{"compound": "Cd5S2Se2Te", "space_group": "R3m", "method": "PET-OMat-S+D3(BJ) (machine-learned potential)", "VRH shear modulus G [GPa]": 13.37, "VRH Young's modulus [GPa]": 36.82, "single-crystal elastic constant C11 [GPa]": 69.11, "single-crystal elastic constant C12 [GPa]": 41.66, "single-crystal elastic constant C13 [GPa]": 36.98, "single-crystal elastic constant C33 [GPa]": 80.16}
{"compound": "InSbSe2Te", "space_group": "R3m", "method": "PET-OMAD-S+D3(BJ) (machine-learned potential)", "compression modulus [GPa]": 50}
{"compound": "rhombohedral antimony", "space_group": "R-3m", "system": "+2% biaxial strain in the (0001) plane", "measured": "unstrained Sb (A7, alpha-arsenic type, R-3m): a = 4.3, c = 11.252 Å; unstrained Sb (α, R-3m): density 6.68 g/cm³", "method": "GGA-PBE", "lattice parameter along the a axis [angstrom]": 4.464, "cell length c [angstrom]": 11.28, "density ρ [g/cm3]": 6.231, "mean nearest-neighbour distance [angstrom]": 2.976, "shortest center-to-vertex distance in the Sb coordination polyhedron [angstrom]": 2.976, "maximum distance from Sb to its first-shell neighbors [angstrom]": 2.976}
{"compound": "Sn3S5Se", "space_group": "P3m1", "method": "PBE+D3(BJ)", "atomic volume [A^3/atom]": 23.0}
{"compound": "monoclinic sodium carbonate", "system": "+0.75% biaxial strain in the (001) plane", "measured": "Na2CO3 (C2/m): highest zone-centre phonon 1425 cm⁻¹ (film, 80 K, infrared absorption)", "method": "GGA-PBE", "remark": "without LO-TO splitting", "top zone-centre optical mode [1/cm]": 1399}
{"compound": "Ge3Si3Sn4", "space_group": "R3m", "method": "GGA-PBE", "single-crystal elastic constant C33 [GPa]": 100.8, "single-crystal elastic constant C44 [GPa]": 28.78}
{"compound": "C4HfZr3", "space_group": "C2/m", "system": "+3% biaxial strain in the (010) plane", "method": "RPBE", "calculated Eg [eV]": 0.00}
{"compound": "Mo3N6Ti2Zr", "space_group": "P3m1", "method": "GGA-PBE", "atomic volume [A^3/atom]": 10.3}
{"compound": "MoSe3TeW", "space_group": "P3m1", "system": "-4.5% uniaxial strain along [1-100]", "method": "rev-vdW-DF2", "strain energy [meV atom⁻¹]": 24.41, "σ_uniaxial (tensile > 0) [GPa]": -8.146}
{"compound": "BiCl6Cs2Tl", "space_group": "Fm-3m", "method": "GGA-PBEsol", "calculated lowest direct bandgap [eV]": 1.754}
{"compound": "CoFe3Ni8", "space_group": "P2/m", "system": "+1.5% biaxial strain in the (010) plane", "method": "MEAM (force field)", "atomic volume [A^3/atom]": 11.4}
{"compound": "scheelite-type silver pertechnetate", "space_group": "I41/a", "system": "+1% uniaxial strain along [001]", "method": "GGA-PBEsol", "me* [mₑ]": 1.03}
{"compound": "In5N8Sc3", "space_group": "Cmm2", "method": "CHGNet 0.3.0+D3(BJ) (machine-learned potential)", "atomic volume [A^3/atom]": 15.3}
{"compound": "Co8Mg3Pd", "space_group": "P-4m2", "method": "GGA-PBEsol", "atomic volume [A^3/atom]": 12.5}
{"compound": "Fe2NiO18V6", "space_group": "P-1", "method": "r²SCAN", "largest on-site spin moment [μ_B]": 3.820}
{"compound": "Cs2I6PbSn", "space_group": "Pmc21", "system": "+0.75% biaxial strain in the (001) plane", "method": "GGA-PBE", "remark": "doubtful: the k-points may have missed a band edge, or a crossing of bands", "mh* (harmonic average over directions) [mₑ]": 0.780}